Relaxed structures from a DFT study of Rh on Cd's site in CdS (P63mc)

They can include metastable forms and reference structures, such as a clean host or a free molecule. Learned potentials proposed many of the starting structures, and made any amorphous part.

A periodic cell (23 Cd, 1 Rh and 24 S atoms, charge +2, net moment 1 μB), relaxed in HSE06:
48
Lattice="8.2872 0 -6.7361 -4.1436 7.1769 -6.7361 4.1436 7.1769 6.7361" pbc="T T T"
S 4.109 4.772 -7.575
S 2.053 8.387 -7.616
S 6.179 8.389 -7.638
Cd 6.257 13.108 -6.753
Cd 4.166 2.423 -6.691
Cd 2.048 5.989 -6.718
Cd 6.094 6.035 -6.725
Cd 8.279 9.521 -6.725
Cd 4.124 9.593 -6.719
S 8.274 2.467 -4.536
S 4.138 2.397 -4.164
S 2.033 5.984 -4.173
S 6.181 6.01 -4.215
S 8.317 9.55 -4.177
S 0.001 9.564 -4.242
S 4.149 9.582 -4.198
S 6.235 13.172 -4.237
S -2.062 5.966 -4.148
Cd 6.2 1.182 -3.405
Cd 4.122 4.812 -3.379
Cd 8.261 4.874 -3.412
Cd -2.044 8.375 -3.43
Cd 2.082 8.381 -3.369
Cd 6.22 8.397 -3.36
Cd 0.034 11.937 -3.374
Cd 8.272 11.948 -3.374
Cd 4.16 11.978 -3.383
Cd 0.007 4.752 -3.343
S 8.303 4.805 -0.887
S 1.843 1.177 -0.759
S 4.117 4.767 -0.841
S 2.064 8.323 -0.827
S 6.288 8.36 -0.823
S 0.003 11.91 -0.842
S 4.137 11.972 -0.846
S -0.071 4.602 -0.66
S 10.645 8.503 -0.733
Cd 4.17 9.554 -0.066
Rh 0.058 2.418 -0.05
Cd 4.122 2.393 -0.023
Cd 6.203 5.961 -0.009
Cd 2.111 5.974 0.066
Cd 2.055 13.029 0.062
S 6.223 5.979 2.532
S 4.173 9.589 2.495
S 2.098 5.997 2.59
Cd 2.134 8.411 3.319
Cd 6.194 8.356 3.317

A periodic cell (23 Cd, 1 Rh and 24 S atoms, charge +1, net moment 2 μB), relaxed in HSE06:
48
Lattice="8.2872 0 -6.7361 -4.1436 7.1769 -6.7361 4.1436 7.1769 6.7361" pbc="T T T"
S 4.084 4.778 -7.572
S 2.054 8.395 -7.611
S 6.187 8.361 -7.595
Cd 4.18 2.4 -6.726
Rh 8.271 2.374 -6.722
Cd 2.03 6 -6.718
Cd 6.129 5.984 -6.73
Cd 8.276 9.537 -6.748
Cd 4.131 9.595 -6.73
S 8.396 2.459 -4.387
S 6.242 13.213 -4.254
S 4.154 2.372 -4.182
S -2.052 5.968 -4.153
S 2.033 5.974 -4.17
S 6.198 5.984 -4.203
S 0.039 9.568 -4.221
S 4.159 9.593 -4.198
S 8.296 9.58 -4.207
Cd 6.287 1.243 -3.417
Cd 4.127 4.783 -3.387
Cd 8.286 4.828 -3.377
Cd -2.018 8.377 -3.389
Cd 2.106 8.373 -3.357
Cd 6.227 8.381 -3.38
Cd 0.032 11.956 -3.382
Cd 4.175 12.002 -3.398
Cd 8.27 11.974 -3.376
Cd 2.061 1.195 -3.321
Cd -0.006 4.735 -3.314
S 10.547 8.513 -0.876
S 4.125 11.966 -0.856
S 4.103 4.754 -0.842
S 8.301 4.823 -0.845
S 2.059 8.301 -0.818
S 6.271 8.356 -0.841
S -0.006 11.933 -0.845
S 1.868 1.193 -0.72
S -0.11 4.575 -0.712
Cd 10.398 6.03 -0.055
Cd 4.162 9.547 -0.064
Cd 4.094 2.364 -0.013
Cd 2.025 5.906 0.022
Cd 6.18 5.963 -0.005
Cd 2.054 13.083 0.05
S 6.228 6.004 2.536
S 4.191 9.577 2.482
S 2.09 5.989 2.553
Cd 2.11 8.41 3.275

A periodic cell (23 Cd, 1 Rh and 24 S atoms, net moment 3 μB), relaxed in HSE06:
48
Lattice="8.2872 0 -6.7361 -4.1436 7.1769 -6.7361 4.1436 7.1769 6.7361" pbc="T T T"
S 4.127 4.776 -7.573
S 2.056 8.378 -7.586
S 6.207 8.355 -7.587
Cd 6.221 5.948 -6.762
Cd 4.164 2.383 -6.732
Rh 8.278 2.386 -6.739
Cd -2.096 6.001 -6.73
Cd 2.057 5.98 -6.742
Cd 4.139 9.564 -6.739
S 8.294 2.397 -4.314
S 4.143 2.39 -4.189
S -2.057 5.98 -4.188
S 2.067 5.982 -4.201
S 6.22 5.982 -4.218
S 0.007 9.574 -4.213
S 4.153 9.576 -4.201
S 8.306 9.566 -4.201
S 6.223 13.164 -4.217
Cd 6.242 1.208 -3.395
Cd 4.149 4.791 -3.38
Cd 8.29 4.771 -3.396
Cd -2.079 8.389 -3.396
Cd 2.077 8.377 -3.376
Cd 6.231 8.371 -3.379
Cd 4.152 11.976 -3.378
Cd 8.29 11.963 -3.379
Cd 2.063 1.209 -3.344
Cd 0.01 4.771 -3.346
S 8.291 4.784 -0.85
S 1.967 1.244 -0.793
S -0.003 4.667 -0.797
S 4.139 4.784 -0.839
S 2.064 8.343 -0.837
S 6.23 8.372 -0.839
S 10.445 8.426 -0.798
S -0.004 11.949 -0.835
S 4.119 11.973 -0.838
Cd 4.11 2.386 -0.02
Cd 2.051 5.947 0.006
Cd 6.212 5.976 -0.006
Cd 10.364 5.999 -0.025
Cd -0.005 9.552 -0.007
Cd 4.14 9.565 -0.026
S 2.078 5.993 2.547
S 6.22 5.997 2.536
S 4.153 9.575 2.511
Cd 4.153 4.786 3.36
Cd 2.099 8.389 3.387

A periodic cell (23 Cd, 1 Rh and 24 S atoms, charge -1, net moment 2 μB), relaxed in HSE06:
48
Lattice="8.2872 0 -6.7361 -4.1436 7.1769 -6.7361 4.1436 7.1769 6.7361" pbc="T T T"
Cd 6.147 8.41 -10.173
S 4.102 4.777 -7.569
S 2.077 8.381 -7.611
S 6.178 8.408 -7.609
Cd -0.053 9.506 -6.774
Cd 4.235 2.366 -6.743
Cd 2.043 5.991 -6.746
Cd 6.154 6.023 -6.745
Cd 8.27 9.542 -6.738
Cd 4.124 9.604 -6.741
S 8.302 2.415 -4.414
S 4.141 2.384 -4.19
S -2.073 5.972 -4.186
S 2.049 5.983 -4.2
S 6.193 5.99 -4.192
S 0.003 9.559 -4.218
S 4.147 9.568 -4.2
S 8.308 9.558 -4.191
S 6.216 13.169 -4.224
Cd 6.298 1.246 -3.443
Cd 8.278 4.721 -3.424
Cd 4.125 4.779 -3.37
Cd 2.067 8.373 -3.359
Cd 6.23 8.374 -3.355
Cd 4.153 11.976 -3.384
Cd 8.276 11.964 -3.375
Cd 2.085 1.171 -3.314
Cd -0.014 4.79 -3.28
Cd 10.394 8.392 -3.272
S 8.293 4.813 -0.862
S 2.047 1.089 -0.8
S -0.096 4.799 -0.767
S 4.093 4.761 -0.822
S 2.076 8.358 -0.819
S 6.256 8.36 -0.818
S 10.529 8.48 -0.76
S -0.018 11.929 -0.836
S 4.154 11.908 -0.846
Rh 0.166 2.474 -0.14
Cd 10.374 6.073 -0.052
Cd 1.992 5.949 0.021
Cd 6.185 5.948 -0.027
Cd 4.169 9.529 0.025
Cd 2.076 13.085 0.008
S 6.209 5.965 2.518
S 2.067 6.007 2.566
S 4.17 9.58 2.555
Cd 4.134 4.772 3.358

A periodic cell (23 Cd, 1 Rh and 24 S atoms, charge -3), relaxed in HSE06 with forces of up to 0.16 eV/Å left:
48
Lattice="8.2872 0 -6.7361 -4.1436 7.1769 -6.7361 4.1436 7.1769 6.7361" pbc="T T T"
Cd 4.183 4.756 -10.011
S 2.027 8.433 -7.743
S 4.119 4.822 -7.477
S 6.2 8.288 -7.525
Cd 4.083 9.607 -6.869
Cd 2.026 6.098 -6.823
Cd 6.322 5.846 -6.711
Cd -2.13 6.078 -6.729
Cd 4.27 2.42 -6.615
Cd 6.715 13.592 -6.45
Rh 7.602 1.868 -6.233
S 0.072 9.536 -4.256
S 4.149 9.51 -4.257
S 8.285 9.585 -4.275
S 8.568 2.498 -4.19
S -2.032 5.916 -4.166
S 2.065 5.955 -4.239
S 3.972 2.38 -4.095
S 6.265 5.956 -4.147
Cd 6.303 1.265 -3.978
S 6.187 13.002 -3.998
Cd 4.156 4.774 -3.365
Cd 2.1 8.328 -3.389
Cd 6.25 8.375 -3.384
Cd 4.065 11.886 -3.358
Cd 8.38 4.788 -3.251
Cd -1.996 8.324 -3.349
Cd 0.03 4.731 -3.246
Cd 1.979 1.148 -3.124
S 10.213 8.437 -1.095
S 0.025 11.922 -0.885
S -0.008 4.539 -0.763
S 4.182 4.775 -0.816
S 2.075 8.314 -0.846
S 6.257 8.397 -0.848
S 4.083 11.978 -0.808
S 8.47 4.873 -0.722
S 1.741 1.296 -0.647
Cd 4.012 2.281 -0.128
Cd 1.989 5.842 -0.065
Cd -0.029 9.549 -0.071
Cd 4.162 9.553 -0.068
Cd 6.311 5.972 -0.048
S 4.215 9.588 2.446
S 2.108 6.004 2.464
S 6.202 5.993 2.52
Cd 2.134 8.419 3.198
Cd 4.135 4.754 3.308

A periodic cell (23 Cd, 1 Rh and 24 S atoms, charge -2, net moment 1 μB), relaxed in HSE06 with forces of up to 0.11 eV/Å left:
48
Lattice="8.2872 0 -6.7361 -4.1436 7.1769 -6.7361 4.1436 7.1769 6.7361" pbc="T T T"
Cd 4.168 4.798 -10.127
Cd 2.064 8.363 -10.046
Cd 6.21 8.364 -10.045
S 4.142 4.766 -7.584
S 6.222 8.344 -7.507
S 2.01 8.373 -7.507
Cd 2.064 5.948 -6.758
Cd 6.282 5.9 -6.777
Cd -2.1 6.09 -6.806
Cd 4.128 9.572 -6.746
Rh 8.32 2.523 -6.526
S 4.146 2.371 -4.213
S -2.063 6.003 -4.244
S 2.102 5.979 -4.22
S 6.246 5.955 -4.217
S -0.015 9.57 -4.193
S 4.163 9.56 -4.194
S 8.335 9.565 -4.186
S 6.218 13.156 -4.199
S 8.278 2.315 -4.128
Cd 8.308 4.709 -3.364
Cd 0.001 4.791 -3.411
Cd 4.17 4.763 -3.378
Cd 2.066 8.375 -3.393
Cd 6.255 8.351 -3.395
Cd 4.144 11.966 -3.384
Cd 2.062 1.225 -3.308
S -0.013 4.641 -0.912
S 2.06 8.332 -0.854
S 6.257 8.358 -0.854
S 1.864 1.313 -0.8
S 4.122 4.768 -0.836
S 8.308 4.808 -0.811
S 10.569 8.495 -0.765
S -0.014 11.959 -0.84
S 4.109 11.963 -0.845
Cd 4.149 9.539 -0.054
Cd 4.007 2.347 -0.014
Cd 1.974 5.91 -0.04
Cd 6.194 5.96 -0.002
Cd 10.378 6.098 -0.025
Cd 8.389 9.515 -0.038
Cd 0.02 9.573 0.007
S 2.048 6 2.524
S 6.208 5.996 2.543
S 4.16 9.573 2.466
Cd 4.119 4.798 3.354
Cd 2.14 8.386 3.456

A periodic cell (23 Cd, 1 Rh and 24 S atoms, charge +3), relaxed in DD-RSH-CAM with forces of up to 0.16 eV/Å left:
48
Lattice="8.2872 0 -6.7361 -4.1436 7.1769 -6.7361 4.1436 7.1769 6.7361" pbc="T T T"
S 4.105 4.782 -7.575
S 2.046 8.4 -7.602
S 6.191 8.373 -7.61
Rh 8.25 2.397 -6.739
Cd 4.072 2.459 -6.659
Cd 2.046 6.004 -6.713
Cd 6.106 6.004 -6.739
Cd 4.13 9.584 -6.7
Cd 8.274 9.554 -6.713
Cd 6.221 13.079 -6.72
S 8.277 2.388 -4.553
S 2.042 5.995 -4.17
S 6.202 5.988 -4.24
S -0.002 9.585 -4.216
S 4.139 9.586 -4.185
S 8.287 9.557 -4.171
S 6.209 13.168 -4.222
S 4.119 2.408 -4.14
S -2.084 5.975 -4.132
Cd 0.007 4.745 -3.461
Cd 6.139 1.152 -3.375
Cd 4.133 4.829 -3.383
Cd 8.257 4.882 -3.381
Cd -1.998 8.359 -3.383
Cd 2.077 8.389 -3.362
Cd 6.202 8.38 -3.371
Cd 8.248 11.947 -3.369
Cd 0.031 11.956 -3.356
Cd 4.137 11.972 -3.357
S 4.138 4.805 -0.85
S 8.28 4.798 -0.872
S 2.032 8.328 -0.824
S 6.255 8.364 -0.832
S -0.014 11.954 -0.828
S 4.1 12.024 -0.818
S 1.764 1.371 -0.691
S 0.001 4.456 -0.723
S 10.596 8.544 -0.72
Cd 4.136 9.577 -0.096
Cd 4.187 2.476 0.024
Cd 6.209 5.991 0.037
Cd 2.155 5.997 0.074
Cd 2.016 13.08 0.087
S 4.127 9.57 2.47
S 2.08 5.977 2.588
S 6.216 6.013 2.577
Cd 2.087 8.4 3.28
Cd 6.155 8.399 3.308

A periodic cell (23 Cd, 1 Rh and 24 S atoms, charge +2, net moment 1 μB), relaxed in DD-RSH-CAM:
48
Lattice="8.2872 0 -6.7361 -4.1436 7.1769 -6.7361 4.1436 7.1769 6.7361" pbc="T T T"
S 4.107 4.772 -7.576
S 2.053 8.388 -7.617
S 6.177 8.391 -7.643
Cd 6.259 13.11 -6.753
Cd 4.166 2.426 -6.687
Cd 2.048 5.99 -6.718
Cd 6.087 6.039 -6.725
Cd 8.277 9.521 -6.725
Cd 4.124 9.594 -6.718
S 8.27 2.463 -4.552
S 4.137 2.397 -4.161
S 2.031 5.984 -4.172
S 6.181 6.01 -4.215
S 8.318 9.548 -4.175
S 0.001 9.564 -4.243
S 4.149 9.582 -4.196
S 6.235 13.171 -4.237
S -2.062 5.966 -4.144
Cd 6.198 1.18 -3.407
Cd 4.121 4.813 -3.38
Cd 8.261 4.872 -3.418
Cd -2.045 8.375 -3.436
Cd 2.081 8.381 -3.368
Cd 6.219 8.397 -3.359
Cd 0.035 11.937 -3.375
Cd 8.271 11.947 -3.375
Cd 4.16 11.978 -3.383
Cd 0.006 4.751 -3.342
S 8.306 4.805 -0.89
S 1.841 1.168 -0.755
S 4.116 4.766 -0.841
S 2.062 8.32 -0.825
S 6.291 8.36 -0.821
S 0.002 11.909 -0.842
S 4.138 11.972 -0.846
S -0.082 4.601 -0.654
S 10.658 8.515 -0.722
Rh 0.069 2.423 -0.056
Cd 4.17 9.554 -0.068
Cd 4.121 2.391 -0.024
Cd 6.204 5.96 -0.01
Cd 2.11 5.971 0.068
Cd 2.054 13.023 0.066
S 6.224 5.98 2.532
S 4.174 9.59 2.492
S 2.098 5.999 2.593
Cd 2.138 8.413 3.322
Cd 6.193 8.355 3.319

A periodic cell (23 Cd, 1 Rh and 24 S atoms, charge +1, net moment 2 μB), relaxed in DD-RSH-CAM:
48
Lattice="8.2872 0 -6.7361 -4.1436 7.1769 -6.7361 4.1436 7.1769 6.7361" pbc="T T T"
S 4.082 4.781 -7.571
S 2.054 8.396 -7.608
S 6.187 8.36 -7.595
Cd 4.175 2.407 -6.724
Rh 8.278 2.377 -6.725
Cd 2.028 5.999 -6.717
Cd 6.115 5.99 -6.723
Cd 8.275 9.538 -6.749
Cd 4.132 9.597 -6.729
S 8.398 2.466 -4.379
S 6.243 13.21 -4.252
S 4.155 2.377 -4.181
S -2.056 5.964 -4.153
S 2.034 5.974 -4.169
S 6.195 5.986 -4.198
S 0.038 9.569 -4.218
S 4.157 9.59 -4.196
S 8.296 9.577 -4.209
Cd 6.28 1.238 -3.415
Cd 4.126 4.785 -3.38
Cd 8.285 4.84 -3.377
Cd -2.014 8.371 -3.392
Cd 2.102 8.373 -3.357
Cd 6.227 8.383 -3.379
Cd 0.031 11.955 -3.382
Cd 4.174 12.001 -3.399
Cd 8.269 11.969 -3.376
Cd 2.062 1.189 -3.336
Cd -0.007 4.735 -3.324
S 10.555 8.52 -0.884
S 4.126 11.963 -0.855
S 4.104 4.754 -0.837
S 8.303 4.825 -0.846
S 2.059 8.303 -0.815
S 6.272 8.358 -0.841
S -0.005 11.931 -0.846
S 1.876 1.178 -0.729
S -0.121 4.582 -0.712
Cd 10.402 6.024 -0.052
Cd 4.165 9.546 -0.063
Cd 4.096 2.367 -0.009
Cd 2.031 5.908 0.026
Cd 6.183 5.966 -0.007
Cd 2.053 13.071 0.052
S 6.226 5.997 2.533
S 4.193 9.578 2.485
S 2.091 5.991 2.554
Cd 2.114 8.412 3.259

A periodic cell (23 Cd, 1 Rh and 24 S atoms, net moment 3 μB), relaxed in DD-RSH-CAM:
48
Lattice="8.2872 0 -6.7361 -4.1436 7.1769 -6.7361 4.1436 7.1769 6.7361" pbc="T T T"
S 4.126 4.776 -7.573
S 2.058 8.377 -7.584
S 6.207 8.357 -7.585
Cd 6.216 5.953 -6.761
Cd 4.158 2.384 -6.732
Rh 8.279 2.386 -6.738
Cd -2.094 5.994 -6.73
Cd 2.057 5.98 -6.743
Cd 4.139 9.563 -6.737
S 8.294 2.397 -4.29
S 4.143 2.391 -4.189
S -2.058 5.98 -4.187
S 2.069 5.984 -4.202
S 6.219 5.983 -4.218
S 0.008 9.574 -4.213
S 4.153 9.576 -4.2
S 8.304 9.567 -4.202
S 6.223 13.162 -4.217
Cd 6.238 1.205 -3.391
Cd 0.01 4.773 -3.352
Cd 4.149 4.792 -3.38
Cd 8.289 4.776 -3.393
Cd -2.075 8.387 -3.393
Cd 2.078 8.377 -3.376
Cd 6.23 8.372 -3.379
Cd 4.152 11.975 -3.378
Cd 8.29 11.962 -3.379
Cd 2.064 1.207 -3.35
S 1.986 1.232 -0.801
S -0.004 4.69 -0.803
S 4.14 4.785 -0.838
S 8.289 4.782 -0.848
S 2.064 8.346 -0.837
S 6.227 8.371 -0.84
S 10.427 8.416 -0.805
S -0.004 11.947 -0.835
S 4.121 11.972 -0.839
Cd 4.116 2.387 -0.02
Cd 2.055 5.952 0.006
Cd 6.212 5.977 -0.006
Cd 10.362 5.993 -0.025
Cd -0.004 9.552 -0.007
Cd 4.139 9.565 -0.028
S 2.078 5.992 2.547
S 6.221 5.995 2.535
S 4.153 9.575 2.51
Cd 4.154 4.786 3.36
Cd 2.097 8.389 3.381

A periodic cell (23 Cd, 1 Rh and 24 S atoms, charge -1, net moment 2 μB), relaxed in DD-RSH-CAM:
48
Lattice="8.2872 0 -6.7361 -4.1436 7.1769 -6.7361 4.1436 7.1769 6.7361" pbc="T T T"
Cd 6.151 8.407 -10.171
S 4.099 4.779 -7.569
S 2.081 8.38 -7.61
S 6.177 8.409 -7.607
Cd -0.045 9.507 -6.774
Cd 4.229 2.368 -6.742
Cd 2.041 5.991 -6.747
Cd 6.15 6.025 -6.744
Cd 8.27 9.54 -6.738
Cd 4.124 9.605 -6.739
S 8.301 2.414 -4.384
S 4.14 2.385 -4.189
S -2.074 5.971 -4.186
S 2.051 5.984 -4.202
S 6.191 5.993 -4.19
S 0.005 9.559 -4.217
S 4.147 9.568 -4.199
S 8.307 9.558 -4.193
S 6.214 13.166 -4.223
Cd 6.294 1.242 -3.441
Cd 8.277 4.725 -3.422
Cd 4.125 4.779 -3.37
Cd 2.068 8.373 -3.359
Cd 6.23 8.376 -3.355
Cd 4.152 11.975 -3.384
Cd 8.276 11.964 -3.375
Cd 2.087 1.169 -3.32
Cd -0.013 4.794 -3.286
Cd 10.391 8.392 -3.276
S 8.292 4.812 -0.86
S 2.07 1.078 -0.809
S -0.094 4.824 -0.776
S 4.093 4.761 -0.822
S 2.078 8.363 -0.82
S 6.254 8.36 -0.818
S 10.505 8.467 -0.767
S -0.019 11.926 -0.836
S 4.154 11.907 -0.847
Rh 0.168 2.474 -0.14
Cd 10.373 6.067 -0.051
Cd 6.186 5.949 -0.029
Cd 1.996 5.956 0.021
Cd 4.17 9.529 0.026
Cd 2.077 13.079 0.009
S 6.209 5.962 2.515
S 2.068 6.007 2.566
S 4.17 9.58 2.556
Cd 4.134 4.772 3.358

A periodic cell (23 Cd, 1 Rh and 24 S atoms, charge -3), relaxed in DD-RSH-CAM:
48
Lattice="8.2872 0 -6.7361 -4.1436 7.1769 -6.7361 4.1436 7.1769 6.7361" pbc="T T T"
Cd 6.171 8.365 -10.174
Cd 4.218 4.684 -9.971
S 2.053 8.414 -7.735
S 6.207 8.322 -7.598
S 4.174 4.793 -7.452
Cd -2.103 6.062 -6.754
Cd 2.073 6.056 -6.84
Cd 4.104 9.592 -6.826
Cd 6.357 5.907 -6.737
Cd 4.614 2.457 -6.422
Cd 6.623 13.495 -6.437
Rh 7.321 1.812 -6.222
S 2.068 5.983 -4.254
S 0.02 9.546 -4.271
S 8.288 9.569 -4.319
S 8.392 2.508 -4.24
S -2.069 5.933 -4.189
S 6.255 5.999 -4.161
S 4.159 9.5 -4.231
S 6.218 12.966 -3.965
S 3.939 2.404 -3.947
Cd 6.232 1.206 -3.794
Cd 2.06 8.356 -3.4
Cd 4.056 11.882 -3.359
Cd 0.014 4.782 -3.295
Cd 4.155 4.824 -3.342
Cd 6.286 8.388 -3.306
Cd 8.335 4.793 -3.244
Cd 1.91 1.162 -3.113
S 10.16 8.218 -1.208
S 2.114 8.328 -0.856
S 0.028 11.936 -0.899
S -0.006 4.56 -0.819
S 4.227 4.82 -0.796
S 6.402 8.468 -0.789
S 4.11 11.97 -0.812
S 8.467 4.846 -0.709
S 1.796 1.285 -0.632
Cd 4.041 2.315 -0.153
Cd 1.994 5.85 -0.121
Cd 4.249 9.534 -0.095
Cd -0.006 9.557 -0.115
Cd 6.349 6.047 -0.037
S 2.066 5.962 2.415
S 4.205 9.62 2.42
S 6.197 6.006 2.539
Cd 2.151 8.394 3.11
Cd 4.105 4.774 3.29

A periodic cell (23 Cd, 1 Rh and 24 S atoms, charge -2, net moment 1 μB), relaxed in DD-RSH-CAM:
48
Lattice="8.2872 0 -6.7361 -4.1436 7.1769 -6.7361 4.1436 7.1769 6.7361" pbc="T T T"
Cd 4.166 4.794 -10.118
Cd 2.048 8.355 -10.048
Cd 6.233 8.353 -10.043
S 4.141 4.762 -7.572
S 6.225 8.34 -7.503
S 2.015 8.373 -7.507
Cd 6.273 5.902 -6.773
Cd 2.062 5.951 -6.761
Cd -2.109 6.082 -6.798
Cd 4.13 9.567 -6.753
Rh 8.307 2.533 -6.511
S 4.145 2.376 -4.22
S 6.248 5.945 -4.219
S -2.066 5.995 -4.246
S 2.106 5.974 -4.225
S -0.011 9.575 -4.199
S 4.166 9.561 -4.199
S 8.333 9.566 -4.191
S 6.222 13.153 -4.204
S 8.285 2.317 -4.059
Cd 8.312 4.726 -3.352
Cd 0.005 4.781 -3.428
Cd 4.17 4.763 -3.371
Cd 6.255 8.347 -3.401
Cd 2.07 8.373 -3.399
Cd 4.142 11.967 -3.386
Cd 2.059 1.228 -3.318
S -0.008 4.695 -0.926
S 2.065 8.34 -0.857
S 6.246 8.365 -0.857
S 1.898 1.291 -0.813
S 4.131 4.772 -0.826
S 8.307 4.803 -0.803
S 10.526 8.468 -0.787
S -0.018 11.96 -0.83
S 4.103 11.969 -0.844
Cd 4.147 9.548 -0.06
Cd 4.018 2.354 -0.016
Cd 1.993 5.923 -0.042
Cd 6.201 5.971 0
Cd 10.375 6.087 -0.022
Cd 8.375 9.514 -0.04
Cd 0.02 9.57 0.006
S 2.054 5.994 2.515
S 6.207 6.001 2.542
S 4.153 9.564 2.467
Cd 4.124 4.799 3.36
Cd 2.128 8.379 3.442

A periodic cell (24 Cd and 24 S atoms), relaxed in DD-RSH-CAM with forces of up to 0.12 eV/Å left:
48
Lattice="8.2872 0 -6.7361 -4.1436 7.1769 -6.7361 4.1436 7.1769 6.7361" pbc="T T T"
Cd 4.161 4.773 -10.079
Cd 2.084 8.364 -10.08
S 4.157 4.779 -7.553
S 6.22 8.364 -7.571
S 2.069 8.363 -7.538
Cd 8.273 2.388 -6.724
Cd 2.079 5.968 -6.727
Cd 6.238 5.979 -6.731
Cd 4.155 9.547 -6.724
Cd -0.005 9.563 -6.729
Cd 6.226 13.14 -6.731
S 4.158 2.383 -4.174
S 8.289 2.394 -4.187
S -2.064 5.977 -4.195
S 2.085 5.977 -4.19
S 6.231 5.975 -4.195
S 0.009 9.561 -4.195
S 4.152 9.56 -4.189
S 8.299 9.575 -4.209
S 6.238 13.156 -4.182
Cd 0.007 4.773 -3.383
Cd 4.158 4.788 -3.368
Cd 8.308 4.784 -3.353
Cd -2.067 8.369 -3.373
Cd 2.077 8.367 -3.365
Cd 6.235 8.37 -3.382
Cd 0.006 11.952 -3.383
Cd 4.154 11.954 -3.375
Cd 2.077 1.189 -3.337
S 2.063 1.184 -0.814
S 0.008 4.768 -0.839
S 4.152 4.771 -0.829
S 8.287 4.767 -0.823
S 2.078 8.362 -0.827
S 6.21 8.356 -0.844
S 10.359 8.361 -0.827
S 0.007 11.952 -0.841
S 4.154 11.956 -0.838
Cd 2.078 5.969 -0.014
Cd 6.217 5.973 0.005
Cd 8.279 9.549 0.006
Cd 0.008 9.565 -0.012
Cd 4.148 9.56 -0.009
Cd 2.076 13.129 0.002
S 2.086 5.977 2.523
S 6.223 5.978 2.544
S 4.157 9.559 2.53
Cd 2.081 8.369 3.366
